Task: estimate the HSE result for B1 MgTe.
Answer: calculated Eg (direct) 3.04 eV and calculated band gap in the presence of spin-orbit coupling 0.77 eV
As measured, MgTe (F-43m) has a band gap of 3.6 eV. As measured, MgTe (phase not stated) has a band gap of 3.49 eV.